Calculated properties

Al3B5N8 [P3m1] / r2SCAN+D3(BJ) / lattice constant a 2.624 Å / lattice constant c 27.13 Å / density 2.536 g/cm³ / mean distance to the nearest neighbour 1.623 Å
Cu2S [I41/amd] / GGA-PBEsol / lattice constant a 6.855 Å / lattice constant c 3.788 Å / density 5.939 g/cm³ / mean distance to the nearest neighbour 2.226 Å / shortest distance from S to its first shell of neighbours 2.226 Å / longest distance from S to its first shell of neighbours 2.226 Å [measured: Cu2S (chalcocite, P21/c): density 5.792 g/cm³ (298 K)]
Ru2GeSi [P4/mmm] / GGA-PBE / lattice constant a 4.225 Å / lattice constant c 2.987 Å / density 9.432 g/cm³ / mean distance to the nearest neighbour 2.587 Å
CoAg [P-6m2], magnetic moments reversed on every other (0001) plane / GGA-PBEsol / lattice constant a 2.668 Å / lattice constant c 4.469 Å / density 10.05 g/cm³ / mean distance to the nearest neighbour 2.668 Å
Cs2Pt [P63/mmc] / GGA-PBEsol (remark: doubtful) / lattice constant a 5.660 Å / mean distance to the nearest neighbour 3.441 Å
Al4Hf3C6 [R-3m], (0001) biaxial strain, ε = -1.5% / GGA-PBEsol / lattice constant a 3.252 Å / lattice constant c 48.98 Å / density 7.947 g/cm³ / mean distance to the nearest neighbour 2.090 Å / shortest distance from Al to its first shell of neighbours 1.908 Å / longest distance from Al to its first shell of neighbours 2.202 Å
Sc3InN4 [I4/mmm], (001) biaxial strain, ε = -1% / GGA-PBEsol / lattice constant a 4.466 Å / lattice constant c 9.121 Å / density 5.582 g/cm³ / mean distance to the nearest neighbour 2.215 Å / shortest distance from N to its first shell of neighbours 2.185 Å / longest distance from N to its first shell of neighbours 2.376 Å
Mo3WTe8 [Imm2] / rev-vdW-DF2 / lattice constant a 3.535 Å / lattice constant b 28.14 Å / lattice constant c 6.123 Å / density 8.139 g/cm³ / mean distance to the nearest neighbour 2.732 Å
LaYRu4Sb4 [C2/m], +0.75% uniaxial strain along [001] / GGA-PBE / lattice constant a 11.92 Å / lattice constant b 4.421 Å / lattice constant c 8.934 Å / density 8.514 g/cm³ / mean distance to the nearest neighbour 2.748 Å / shortest distance from Ru to its first shell of neighbours 2.566 Å
CoGa3 [P42/mnm] / GGA-PBE / lattice constant a 6.265 Å / lattice constant c 6.479 Å / density 7.002 g/cm³ / mean distance to the nearest neighbour 2.376 Å [measured: a = 6.26, c = 6.48 Å (CoGa3 type, tP16)]
MnAl2F9 [Cmcm] / PBE+U / lattice constant a 7.118 Å / lattice constant b 12.64 Å / lattice constant c 7.272 Å
Sn3Si7 [R3m], +1.5% biaxial strain in the (0001) plane / GGA-PBEsol / lattice constant a 4.138 Å / lattice constant c 49.78 Å / density 3.730 g/cm³ / mean distance to the nearest neighbour 2.470 Å / shortest distance from Sn to its first shell of neighbours 2.560 Å / longest distance from Sn to its first shell of neighbours 2.602 Å
NbCoPtSi3 [Pmc21] / GGA-PBE / lattice constant a 3.519 Å / lattice constant b 9.339 Å / lattice constant c 5.333 Å
β-quartz SiO2, (0001) biaxial strain, ε = +0.8% / GGA-PBEsol / lattice constant a 5.127 Å / lattice constant c 5.513 Å / density 2.385 g/cm³ / mean distance to the nearest neighbour 1.619 Å / shortest distance from Si to its first shell of neighbours 1.619 Å / longest distance from Si to its first shell of neighbours 1.619 Å [measured: unstrained SiO2 (high-temperature quartz, P6222): a = 5, c = 5.46 Å (high-temperature phase, above 573 C); unstrained SiO2 (β-quartz, P6222): density 2.53 g/cm³]
PbGe7 [P3m1], uniaxially strained by +2.4% along [1-100] / GGA-PBE / lattice constant a 4.236 Å / lattice constant c 13.83 Å / density 5.613 g/cm³ / mean distance to the nearest neighbour 2.539 Å / shortest distance from Pb to its first shell of neighbours 2.691 Å / longest distance from Pb to its first shell of neighbours 2.766 Å
Ba3Mn2WO9 [P63/mmc] / PBE+U / lattice constant a 5.808 Å / lattice constant c 14.43 Å
berlinite AlPO4 [P3221] / GGA-PBE / lattice constant a 5.061 Å / lattice constant c 11.17 Å / density 2.452 g/cm³ / mean distance to the nearest neighbour 1.574 Å / shortest distance from P to its first shell of neighbours 1.538 Å / longest distance from P to its first shell of neighbours 1.540 Å [measured: a = 4.94, c = 10.95 Å (α), density 2.59 g/cm³ (hexagonal, 298 K)]
MoGeSi [I4mm], (001) biaxial strain, ε = -1% / GGA-PBEsol / lattice constant a 3.213 Å / lattice constant c 8.049 Å / density 7.859 g/cm³ / mean distance to the nearest neighbour 2.612 Å / shortest distance from Si to its first shell of neighbours 2.604 Å / longest distance from Si to its first shell of neighbours 2.752 Å
Pt5Se4 [P21/c] / r²SCAN / lattice constant a 6.614 Å / lattice constant b 4.658 Å / lattice constant c 11.21 Å / density 12.68 g/cm³ / mean distance to the nearest neighbour 2.449 Å / β of the conventional cell 101.6 ° [measured: a = 6.584, b = 4.602, c = 11.1 Å (single crystal, X-ray diffraction, on the paper's own axes), density 13.02 g/cm³ (luberoite, calculated from X-ray cell)]
GeBr4 [P21/c] / r2SCAN+D3(BJ) / lattice constant a 10.13 Å / lattice constant b 6.744 Å / lattice constant c 10.25 Å / density 3.807 g/cm³ / mean distance to the nearest neighbour 2.281 Å / β of the conventional cell 102.2 ° [measured: a = 10.183, b = 6.779, c = 10.292 Å (single crystal, 93 K, single-crystal X-ray diffraction, on the paper's own axes)]
orthorhombic TiNiSi [Pnma], (001) biaxial strain, ε = +2% / GGA-PBE / lattice constant a 6.282 Å / lattice constant b 3.737 Å / lattice constant c 6.937 Å / density 5.492 g/cm³ / mean distance to the nearest neighbour 2.421 Å / shortest distance from Ni to its first shell of neighbours 2.322 Å [measured: TiNiSi (Pnma): a = 6.139 Å (powder, Guinier X-ray diffraction, on the paper's own axes)]
cubic Li3Bi [Fm-3m] / GGA-PBEsol / lattice constant a 6.645 Å / density 5.201 g/cm³ / mean distance to the nearest neighbour 2.877 Å [measured: a = 6.71 Å (DO_3), density 5.03 g/cm³ (cubic, X-ray)]
Cu2ZnHfSe4 [I-4] / GGA-PBEsol / lattice constant a 5.623 Å / lattice constant c 11.34 Å / density 6.361 g/cm³ / mean distance to the nearest neighbour 2.421 Å / shortest distance from Se to its first shell of neighbours 2.400 Å / longest distance from Se to its first shell of neighbours 2.524 Å
Rb7VAs4 [Pmn21] / GGA-PBE / lattice constant a 10.73 Å / lattice constant b 9.540 Å / lattice constant c 8.737 Å